Calculated properties

CrIn (Fd-3m)
functional: r2SCAN+SOC
density of states within about 0.2 eV of the Fermi energy: 0.455 states/eV per atom
max. atomic spin moment ms: 3.912 μ_B
maximum absolute local orbital moment: 0.010 μ_B

In6MoO12 (R-3)
functional: r2SCAN
atomic volume: 12.3 A^3/atom

Ga2TaSbO8 (Cmmm)
functional: mBJ
remark: doubtful
effective mass of electrons: 0.74 m₀

TaTi2C (Cmmm)
functional: HSE06
remark: doubtful: it includes the strain energy of another functional's geometry
ΔEf: -0.51 eV/atom

C5FeO5 (C2/c)
functional: rev-vdW-DF2
atomic volume: 15.1 A^3/atom
expt.: volume = 16.01 Å³/atom (diffraction)

Ba2UMnS6 (Fm-3m), uniaxial [110] strain of +1%
functional: r2SCAN
max. atomic spin moment ms: 4.168 μ_B
strain energy Es: 0.531 meV/atom
uniaxial stress σ (positive in tension): 0.712 GPa

La3TiAl2O9 (P-3m1), under 3 GPa
functional: PBEsol
atomic volume: 11.1 A^3/atom

Sc5Co4Pd (P4/mmm), -1% (001) biaxial strain
functional: N12
density of states within about 0.2 eV of the Fermi energy: 0.492 states/eV per atom
mean biaxial stress (tension positive): -2.113 GPa

Sc2IrAgAl4 (Amm2), -0.5% biaxial strain in the (010) plane
functional: MACE-MPA-0 (machine-learned potential)
atomic volume: 17.5 A^3/atom

Ti4FeAu3 (P4/mmm), -0.75% biaxial strain in the (110) plane
functional: r2SCAN
density of states within about 0.2 eV of the Fermi energy: 1.055 states/eV per atom
strain energy Es: 1.393 meV/atom
mean biaxial stress (tension positive): -1.527 GPa

LuNiGa5 (P4/mmm), +4.5% (001) biaxial strain, out-of-plane dimension fixed
functional: PBEsol
density of states within about 0.2 eV of the Fermi energy: 0.395 states/eV per atom
strain energy Es: 39.72 meV/atom
mean biaxial stress (tension positive): 7.710 GPa

Sr2Zn4GeSi3 (P-4m2), +1% (001) biaxial strain
functional: WC
density of states within about 0.2 eV of the Fermi energy: 0.201 states/eV per atom
strain energy Es: 1.696 meV/atom
mean biaxial stress (tension positive): 1.388 GPa

MnCrIr2 (P2/m)
functional: optB88-vdW
remark: doubtful: it includes the strain energy of another functional's geometry
ΔEf: -0.23 eV/atom

ordered In0.5Al0.5N (P-3m1)
functional: HISS
effective mass of electrons: 0.27 m₀

Rb2NaSbO4 (I-4), on the lattice of K2NaSbO4
functional: HSE06
remark: doubtful: it relaxed to a cell whose proportions differ from the given one's by over 8%
calculated direct band gap: 4.567 eV

CaMg2S3 (C2/m)
functional: PET-OMAD-S (machine-learned potential)
ΔEf: -1.72 eV/atom